Calculated properties

Cr₂MoWN₄ (space group P2/m, No. 10) by PET-OMat-S (machine-learned potential) -> cell volume per atom 9 Å^3/atom
PtNiSi2 (space group Pmn21), (100) surface, 7.0 Å film by r2SCAN+rVV10 (remark: doubtful: it includes the strain energy of another functional's geometry) -> surface energy 2.0 J m⁻²
CoNiCu₂Al₆ (space group P3m1, No. 156), Va(Al) (q = 0) center (next to 3 Cu and 3 Ni), 30-atom cell, chemical potentials of the pure elements by PBEsol -> ΔEf 2.3 eV
Al3GaO6 (space group Cm), neutral O vacancy (site 5 of 6), 40-atom cell by PBE0@PBE -> computed largest gap near EF 4.302 eV, computed energy gap between occupied and unoccupied states 4.302 eV [measured: Al3GaO6 (alloy, R-3c): band gap = 7.88 eV (film, XPS energy-loss onset)]